First-principles data

Rh4NiMn5 (space group P3m1) by r²SCAN => volume 14.2 Å³ per atom
HfZrPtTe6 (space group P3m1) by r²SCAN+rVV10 => volume 29.3 Å³ per atom
potassium barium platinum oxide K₂BaPtO₄ (space group I-4m2, #119), +2% (001) biaxial strain by r²SCAN => volume 17.8 Å³ per atom
tetragonal SrMoO₄, pressure: 16 GPa by vdW-DF2 => volume 13.3 Å³ per atom [experiment: SrMoO4 (I41/a) at ambient pressure: volume 14.71 Å³/atom (diffraction)]